First-principles data

- MgZn2O3 (P3m1): evGW0@r²SCAN calculated direct band gap 3.466 eV [experiment: MgZn2O3 (alloy, P63mc): band gap 3.99 eV (film, optical transmission)]
- Al4As3Sb (R3m): MS-B86bl calculated direct band gap 1.186 eV